Rb2Ag2HfS4 (C222); DFT-PBEsol; lowest ω_opt(Γ) (< 0 if imaginary): 28.53 cm⁻¹; orientationally averaged electronic relative permittivity εr,∞: 4.756; direction-averaged n(0): 2.181
InGaBAlAs4 (Pm), same cell size and shape as InGaBAlP4; DFT-r2SCAN (remark: without LO-TO splitting); ω_max(Γ): 633 cm⁻¹
Cu3AuSn2 (P-3m1); DFT-r2SCAN; E_form: 0.16 eV per atom
Rb2KAu3Bi2 (R-3m); MACE-MPA-0 (machine-learned potential); modulus of rigidity (Hill average): 3.69 GPa; Hill Young's modulus EH: 10.34 GPa; C11: 23.59 GPa; C12: 11.90 GPa; C13: 13.38 GPa; C33: 37.44 GPa
ZrTi2AgN (P4/mmm), +1% uniaxial strain along [110]; DFT-HSE06 (remark: without LO-TO splitting); ω_max(Γ): 618 cm⁻¹
Ba2GaO3Br (P4/nmm); evGW0@r2SCAN; calculated band gap: 3.54 eV
MgPt2Ni (C2/m); DFT-r2SCAN; density of states N(E) averaged over approximately EF ± 0.4 eV: 0.649 states/eV per atom; spin polarization near the Fermi level: -41.14 %; largest local spin magnetic moment μ_spin: 0.847 μ_B
HfPd3Zn2 (P4/mmm); r2SCAN+D3(BJ); density of states N(E) averaged over approximately EF ± 0.4 eV: 0.399 states/eV per atom
magnesium germanium nitride (I-42d), external pressure of 6 GPa; RS-DDH; calculated Eg (direct): 4.537 eV; vs expt.: MgGeN2 (Pna21): band gap = 4.28 eV (film, optical transmittance)
Cd2Mg3ZnTe6 (P1); DFT-PBEsol; static relative permittivity: 9.6
PtPdNi2 (Cmmm); DFT-PBEsol; atomic volume: 12.7 Å3/atom
Ta2Se3 (P2_1/m), biaxially strained by -1.2% in the (100) plane; MACE-MPA-0 (machine-learned potential); atomic volume: 20.3 Å3/atom
Ca2IrAgC (P4/mmm); SCAN; E_form: -0.36 eV per atom
scheelite scandium vanadate, biaxially strained by -0.75% in the (001) plane; r2SCAN+D3(BJ); static relative permittivity: 20.5
Li3Cl2At (Imm2); HISS; calculated band gap: 4.54 eV
InGaAlN3 (Pmm2); PBEsol+D3(BJ); electron band mass: 0.15 m0
MgLa2Y (P4mm), biaxially strained by +0.8% in the (001) plane; DFT-HSE06 (remark: without LO-TO splitting); ω_max(Γ): 213 cm⁻¹
Pb3Sc4O9 (R-3); MACE-MPA-0 (machine-learned potential); lowest ω_opt(Γ) (< 0 if imaginary): -133.6 cm⁻¹
aluminum niobate (P2_12_12); DFT-PBEsol; lowest ω_opt(Γ) (< 0 if imaginary): 129.6 cm⁻¹; orientationally averaged electronic relative permittivity εr,∞: 5.521; direction-averaged lattice contribution to the thermal conductivity at 300 K: 5.523 W/(m·K); Tr(κL)/3 at 300 K with zero isotopic mass variance: 5.524 W/(m·K); direction-averaged n(0): 2.350; vs expt.: AlNbO4 (C2/m): thermal conductivity = 2 W/(m K) (polycrystal, 90.6% dense, 298 K, laser flash with DSC heat capacity)
ottemannite tin sesquisulfide (Pnma), biaxially strained by -1.5% in the (001) plane; DFT (LDA); calculated Eg (direct): 0.387 eV
LuTiN2 (R-3m); DFT-r2SCAN; atomic volume: 11.2 Å3/atom
HfAuCuAl (F-43m); MACE-MPA-0 (machine-learned potential); bulk modulus B0: 133 GPa
Mg2CoZn3 (R-3m); optB86b-vdW; atomic volume: 15.0 Å3/atom
Rh5Ge3 (Cmmm); PET-OMat-S (machine-learned potential); modulus of rigidity (Hill average): 73.52 GPa; Hill Young's modulus EH: 194.6 GPa; νH: 0.324; aggregate compressional wave velocity VP: 5.165 km/s; vt (polycrystal): 2.637 km/s; Debye temperature ΘD from the average sound velocity: 361.7 K
GeAs4STe6 (P-3m1); rVV10; calculated Eg (direct): 0.352 eV
YSc2In2N5 (R-3m), -1.5% biaxial strain in the (0001) plane; DFT-PBEsol; ΔE vs. the undeformed cell: 7.770 meV per atom; mean in-plane stress (negative in compression): -6.671 GPa
cadmium peroxide (Pa-3), same cell size and shape as MgO2; AM05; calculated band gap: 1.69 eV
Mg3TeS2 (Cmc2_1); DFT-PBEsol; vt (polycrystal): 2.289 km/s; Debye temperature ΘD from the average sound velocity: 260.4 K
HfMnAu4 (P4/mmm), external pressure of 4 GPa; DFT-PBEsol; net magnetic moment μ: 0.66 μ_B/atom
VWC (P31m); PBEsol+DMFT; largest screened d-shell local moment in the paramagnetic phase: 0.139 μ_B; largest instantaneous d-shell magnetic moment: 1.775 μ_B; quasi-particle mass in units of the bare band mass: 1.144
Mg2CdSc6In3 (C2/m); DFT-HSE06; atomic volume: 22.4 Å3/atom
Ga2S2Se (Cc), biaxially strained by -2% in the (001) plane; DFT-HSE06; calculated band gap: 2.78 eV